DFT-LDA gives a $\mathrm{Li_{i}}$[0] center in PtZrSi (space group F$\bar{4}$3m) (24-atom cell) (remark: doubtful) a net spin magnetization integrated over the cell of 0.002 μ_B and a largest atomic spin magnetic moment of 0.000 μ_B.

DFT (PBEsol) gives a (001)-oriented FeB-type TiSi surface (space group Pnma) (9.9 Å film) a specific surface energy of 2.69 J/m².

HSE06@PBE gives a $\mathrm{Se_{i}}$[0] center in Pb$_{2}$SSe (space group R$\bar{3}$m) (28-atom cell) a calculated largest gap near E$_{F}$ of 0.858 eV and a calculated highest occupied to lowest unoccupied eigenvalue gap of 0.858 eV. As measured, undoped PbS0.5Se0.5 (alloy, Fm-3m) has a band gap of 0.33 eV (300 K).

MACE-MPA-0 (machine-learned potential) gives AlGaAsP (space group Pmc2$_{1}$) a mean atomic volume of 22.2 A^3/atom.